{"compound": "O3-NaCoO₂", "system": "neutral cobalt vacancy (V_{Co}), simulation box of 28 atoms", "method": "rSCAN", "remark": "doubtful: the moment doesn't fit the electron count, so bands are partly filled on this k-mesh", "M_tot per cell [Bohr magnetons]": 17.69, "largest on-site spin moment [Bohr magnetons]": 2.321}
{"compound": "lanthanum iridium silicide LaIrSi₃", "space_group": "I4mm, tetragonal", "system": "(100) face, 8.6 Å thin film", "method": "vdW-DF2", "remark": "doubtful: it includes the strain energy of another functional's geometry", "surface energy per unit area [J m⁻²]": 0.9}
{"compound": "AlNbN2Br2", "space_group": "Pm", "system": "sheet, 1 layer", "method": "HSE", "electron affinity [eV]": 4.1}
{"compound": "In₂PAs", "space_group": "R3m, rhombohedral", "system": "neutral arsenic antisite on the indium site (As_{In}) (next to 1 As and 3 P), relative to the pure elements, supercell of 32 atoms", "method": "PBE+D3(BJ)", "remark": "doubtful: it includes the strain energy of another functional's geometry", "formation energy E_f [eV]": 1.8}
{"compound": "AlBN₂ (010)", "space_group": "Pmc2₁, orthorhombic", "system": "15.0 Å thin film", "method": "HSE06@PBE", "calculated band gap E_g [eV]": 3.3}
{"compound": "hafnium zirconium oxide HfZr₃O₈", "space_group": "I4̄2m, tetragonal", "system": "substitutional bismuth impurity at the zirconium site (Bi_{Zr}) (site 1 of 2), doped with 16.7% bismuth", "method": "GGA-PBE", "unit-cell edge length a [Å]": 5.156, "lattice constant c [Å]": 10.68, "mean dopant–neighbour distance over the 4 closest atoms [Å]": 2.213, "change in cell volume per atom [%]": 3.150}
{"compound": "Hf5ZrN6", "space_group": "C2/m", "method": "PET-OMAD-S (machine-learned potential)", "average volume per atom [Å3/atom]": 11}
{"compound": "manganese nickel silicide MnNi₂Si", "system": "(110) slab, approx. thickness 8 Å, Fe instead of the outermost Mn", "method": "r2SCAN+rVV10", "DOS near E_F (about ±0.2 eV) [states/eV per atom]": 0.637, "spin polarization P close to the Fermi level [%]": -39.73, "largest on-site spin moment [Bohr magnetons]": 3.669}
{"compound": "TbN", "space_group": "Fm-3m", "method": "WC", "Fermi-surface average of v_F [10⁵ m/s]": 0.753, "largest on-site spin moment [Bohr magnetons]": 5.994, "measured": "ordered moment 7 μB (powder, for Tb, neutron diffraction)"}
{"compound": "SnBiSbTe₄", "space_group": "R3̄m, rhombohedral", "system": "nanosheet, thickness of 2 layers", "method": "LDA", "electron affinity [eV]": 4.6}
{"compound": "PdNiGeSi (010)", "space_group": "Pmc2₁, orthorhombic", "system": "12.1 Å thin film", "method": "GGA-PBEsol", "work function [eV]": 4.4}
{"compound": "C54 TiSi₂ (001)", "system": "12.7 Å thin film", "method": "GGA-PBEsol", "DOS near E_F (about ±0.2 eV) [states/eV per atom]": 0.563}